antimony trifluoride (SbF₃) (Fm3̄m, #225) by GLLB-SC => theoretical bandgap 6.55 eV; vs experimental value: SbF3 (Ama2): optical gap 4.3 eV (UV-vis-NIR absorption edge)